{"formula": "K4TlInCl6", "sg": "C2/m", "case": "+1.5% biaxial strain in the (010) plane", "xc": "HSE06 hybrid DFT", "calculated direct band gap [eV]": 4.378, "strain energy [meV per atom]": 1.328, "average in-plane normal stress (+ tensile, − compressive) [GPa]": 0.425}
{"formula": "hafnium oxide HfO2", "sg": "#205", "xc": "MVS", "calculated direct band gap [eV]": 5.312, "experimental value": "HfO2 (monoclinic, P21/c): smallest direct gap = 5.61 eV (powder, 300 K, diffuse reflectance)"}
{"formula": "Bi8O8Te3S", "sg": "#123", "case": "shear strain of +4.5% between the [110] and [001] directions", "xc": "HSE06 hybrid DFT", "calculated direct band gap [eV]": 1.353}
{"formula": "LiAlO2", "sg": "P63/mmc", "case": "at 4 GPa", "xc": "HSE06 hybrid DFT", "calculated direct band gap [eV]": 5.811, "reciprocal of the direction-averaged inverse hole effective mass [m_0]": 1.229}